Calculated properties

Q: What does SOGGA give for Pt₄CoNiCu₈ (P2/m, no. 10)?
A: The average DOS within approximately ±0.4 eV of the Fermi level is 0.625 states/eV per atom, the spin polarization near the Fermi level is -35.27 % and the maximum local spin moment is 1.682 Bohr magnetons.

Q: What does HSE06 hybrid DFT give for β-BeO (uniaxially strained by -3% along [100], zero transverse strain)?
A: The calculated bandgap energy is 9.45 eV.
Experimentally, unstrained BeO (P63mc) has a band gap of 10.5 eV (300 K, average over anisotropy).

Q: What does HSE06 hybrid DFT give for ordered CsCaAs₀.₂₅P₀.₂₅Sb₀.₅ (Aem2, no. 39) (under 4.5 GPa pressure)?
A: The calculated minimum direct band gap is 2.408 eV.

Q: What does GGA-PBEsol give for ScIn₃S₆ (R3̄, no. 148) ((101̄0) biaxial strain, ε = +1%)?
A: The cell volume per atom is 21.8 Å³/atom.

Q: What does optB88-vdW give for MoW₆ (C2/m, no. 12) (under 12 GPa pressure)?
A: The calculated bandgap energy is 0.00 eV.

Q: What does PET-OMat-S (machine-learned potential) give for Fe₈Co₃Pt₂Ni₃ (Amm2, no. 38) ((100) biaxial strain, ε = +1.6%)?
A: The E_strain is 5.646 meV per atom and the mean biaxial stress (tension positive) is 4.628 GPa.

Task: estimate the HSE06 hybrid DFT result for Li₂HgSiSTe₃ (Cm, no. 8).
Answer: calculated minimum direct band gap 1.589 eV and harmonic mean of the directional hole effective masses 0.701 m_0

Q: What does SCAN give for an isolated sheet of GeBiSbTe₄ (+1.2% equibiaxial in-plane strain) (remark: doubtful)?
A: The electron affinity χ is 5.06 eV.

Q: What does GGA-PBEsol give for PdSiS (Pca2₁, no. 29)?
A: The Debye temperature from elastic constants is 452.4 K.

Q: What does GGA-PBEsol give for Li₂Ti₇Nb₆O₃₀ (P3, no. 143) (uniaxially strained by -4.5% along [11̄00], zero transverse strain) (remark: doubtful)?
A: The harmonic mean of the directional hole effective masses is 2.546 m_0.

Q: What does MACE-MPA-0 (machine-learned potential) give for Ru₃Mo₄ (I4/mmm, no. 139) (remark: doubtful: it relaxed to a cell whose proportions differ from the given one's by over 8%)?
A: The Hill-averaged shear modulus GH is 34.03 GPa, the VRH-averaged elastic modulus E is 97.91 GPa, the elastic modulus C11 is 316.3 GPa, the elastic modulus C12 is 264.2 GPa, the elastic modulus C13 is 265.5 GPa and the elastic modulus C33 is 258.8 GPa.

Task: estimate the GGA-PBEsol result for Cd3ZnS3Te (Amm2).
Answer: cell volume per atom 20.8 Å³/atom

Q: What does AM05 give for Ti4GaSn (P-6m2) (+1% biaxial strain in the (0001) plane)?
A: The average DOS within approximately ±0.2 eV of the Fermi level is 1.080 states/eV per atom.

Q: What does HISS give for MnCoIn (I4mm, no. 107)?
A: The magnetic moment per atom is 1.85 μ_B/atom.

Task: estimate the HSE06 hybrid DFT result for LaAlTiO₅ (C2/c, no. 15) ((001) biaxial strain, ε = -3%).
Answer: cell volume per atom 12.0 Å³/atom

Q: What does MACE-MPA-0+D3(BJ) (machine-learned potential) give for C₁₈H₈N₄O₂ (P2₁/c, no. 14) (under 1 GPa pressure) (remark: doubtful: it relaxed to a cell whose proportions differ from the given one's by over 8%; without LO-TO splitting)?
A: The highest phonon wavenumber at q = 0 (without LO–TO splitting) is 3199 cm^-1.

Task: estimate the r2SCAN+D3(BJ) result for W3S4Se2 (P3m1).
Answer: E_f -0.84 eV/atom

Q: What does AM05 give for Au₂Te₂Se (C2/m, no. 12) (remark: doubtful: it includes the strain energy of another functional's geometry)?
A: The E_f is -0.01 eV/atom.

Task: estimate the r2SCAN meta-GGA result for Sb₄N₆Se (Pnnm, no. 58).
Answer: cell volume per atom 21.2 Å³/atom

Task: estimate the MACE-MPA-0 (machine-learned potential) result for CrCo₄Al₃ (P4/mmm, no. 123).
Answer: bulk elastic modulus 179 GPa

Task: estimate the mBEEF result for TiPtAl₂ (P4/mmm, no. 123).
Answer: E_f -0.83 eV/atom

Q: What does r2SCAN meta-GGA give for ordered MnAlSi₀.₇₅Ge₀.₂₅ (I4mm, no. 107) (spin-unpolarized)?
A: The cell volume per atom is 13.9 Å³/atom.

Q: What does HSE06+D3 give for C₁₈H₁₅NO₂ (P2₁, no. 4)?
A: The cell volume per atom is 9.3 Å³/atom.
When it is measured, the volume is 9.53 Å³/atom (193 K, diffraction).

Task: estimate the RPA@r2SCAN result for TaRh (Cmmm).
Answer: E_f -0.45 eV/atom

Q: What does HSE12s give for ordered Sn₀.₂₅Ge₀.₇₅P (Pm, no. 6)?
A: The calculated bandgap energy is 0.16 eV.

Q: What does GGA-PBEsol give for H4MnAs3NS6 (R3) (+0.75% biaxial strain in the (0001) plane)?
A: The magnetic moment per atom is 0.33 μ_B/atom.

Q: What does GGA-PBEsol give for Ruddlesden-Popper Ba₂ZrO₄ (I4/mmm, no. 139) (strained +4.5% in shear between [001] and [100]) (remark: doubtful)?
A: The harmonic mean of the directional hole effective masses is 1.555 m_0.

Q: What does rev-vdW-DF2 give for WSSe (Cm, no. 8)?
A: The cell volume per atom is 19.3 Å³/atom.

Task: estimate the GGA-PBEsol result for K₃BiAs₆Se₁₂ (P3̄, no. 147) (uniaxial strain ε = +1% along [11̄00]) (remark: doubtful).
Answer: harmonic mean of the directional hole effective masses 1.343 m_0

Task: estimate the DFT-LDA result for C₂₆H₃₄N₄ (P1̄, no. 2).
Answer: calculated bandgap energy 1.54 eV

Q: What does r2SCAN meta-GGA give for Zr4Te5S (C2/m) (+3% biaxial strain in the (010) plane)?
A: The cell volume per atom is 28.1 Å³/atom.

Task: estimate the HISS result for K2Li2HfSe4 (C2/m) (remark: doubtful).
Answer: harmonic mean of the directional hole effective masses 0.575 m_0